According to MACE-MPA-0 (machine-learned potential), monoclinic CdLi4GeO4 (C2/m) has a volume of 11.4 Å³ per atom. According to RPBE, cubic InLi (Pm-3m) has a calculated bandgap of 0.00 eV. At the revPBE level, cubic rubidium (Rb) (Im-3m) shows a D(E) averaged from about 0.2 eV below to about 0.2 eV above EF of 0.739 states/eV per atom, a mean Fermi speed of 8.471 10⁵ m/s, a Drude ħω_p (rms average over x, y and z) of 4.376 eV and a directionally averaged resistivity–mean free path product of 22.81 10⁻¹⁶ Ω m². When it is measured, the plasma energy is 3.65 eV (from optical plasma edge, core polarisation neglected). According to PBE, orthorhombic Ti2GeSi3 (C222) has a volume of 14.7 Å³ per atom. According to revPBE, RuIr (P4/mmm) has a volume of 14.2 Å³ per atom. At the RPBE level, trigonal Al2InAs3 (P3m1) shows a volume of 26.0 Å³ per atom. At the PBEsol level, hexagonal InScO3 (P6_3/mmc) (remark: without LO-TO splitting) shows a highest-frequency Γ mode without LO–TO splitting of 634 cm^-1. According to PBE, cubic ZnMn3C (Pm-3m) (FM state) (remark: doubtful: it includes the strain energy of another functional's geometry) has an E_form of -0.02 eV atom⁻¹. At the LDA level, cubic germanium selenide (GeSe) (F-43m) shows a volume of 29.1 Å³ per atom. Experimentally, GeSe (Pnma) has a volume of 22.91 Å³/atom (diffraction). At the PBEsol level, monoclinic VMnO2S2 (Pm) (pressure: 4 GPa) shows a calculated bandgap of 0.00 eV. At the PBE level, monoclinic VWNb2O8 (C2/m) (+1.6% (100) biaxial strain) (remark: not the ground state) shows a longest O bond length in the first coordination shell of 2.075 angstrom and a relative change in the (100) interplanar spacing of -1.943 %. At the r²SCAN level, orthorhombic nickel diantimonide (NiSb2) (Pnnm) (+1.6% (010) biaxial strain) shows an a-axis length of 5.294 angstrom, a b lattice parameter of 6.262 angstrom, a unit-cell edge length c of 3.919 angstrom, a ρ of 7.726 g/cm³, a ⟨dNN⟩ of 2.545 angstrom and a min. Sb–1NN distance of 2.545 angstrom. Experimentally, NiSb2 (Pnnm) has a = 5.17, b = 6.31, c = 3.83 Å (on the paper's own axes). Experimentally, unstrained NiSb2 (marcasite, Pnnm) has a density of 8.01 g/cm³ (from X-ray cell). According to r²SCAN, tetragonal Pt7Co6Fe (P4/mmm) has a D(E) averaged from about 0.4 eV below to about 0.4 eV above EF of 0.809 states/eV per atom, a spin polarisation near the Fermi level of -62.64 % and a max. atomic spin moment ms of 3.282 μ_B. At the PBE level, spinel Sn3N4 (Fd-3m) shows an effective mass of electrons of 0.08 m_e. At the PBE level, MnCoPd3Ni3 (P-4m2) (-3% biaxial strain in the (001) plane) shows a net spin moment of 1.08 μB per atom. At the HSE06@PBE level, a 2D sheet of GeBi2Se2Te2 shows a calculated bandgap of 1.00 eV. According to PET-OMat-S (machine-learned potential), orthorhombic SnMg14Sb (Amm2) (-1.6% (001) biaxial strain) has a strain energy per atom of 2.645 meV atom⁻¹ and a half-trace of the in-plane stress tensor (compression negative) of -1.159 GPa. According to PBE+D3(BJ), AlB5As6 (Amm2) has a volume of 18.5 Å³ per atom. According to PBEsol, NaLaZr2O6 (P4/mmm) (on the lattice of NaLaTi2O6) has an effective mass of electrons of 0.51 m_e. At the SevenNet-l3i5 (machine-learned potential) level, 2D layered cesium antimony iodide shows a volume of 50.4 Å³ per atom. Experiment gives it a volume of 45.73 Å³/atom (diffraction). At the PET-OMat-S (machine-learned potential) level, TaCrMo2N4 (P-6m2) (-0.75% uniaxial strain along [11-20]) shows a volume of 9.8 Å³ per atom. At the LDA level, monoclinic Sn4AgAu2Ni (P2/m) shows a D(E) averaged from about 0.2 eV below to about 0.2 eV above EF of 0.367 states/eV per atom. According to HSE06@PBE, cubic BiTlCs2Br6 (Fm-3m) (-2.25% (001) biaxial strain) has a calculated bandgap of 1.92 eV. According to PET-OMat-S (machine-learned potential), tetragonal Ni5PtMn2 (P4/mmm) (ε_[100] = -3%, uniaxial) has a strain energy per atom of 4.931 meV atom⁻¹ and a uniaxial normal stress (compression negative) of -4.255 GPa.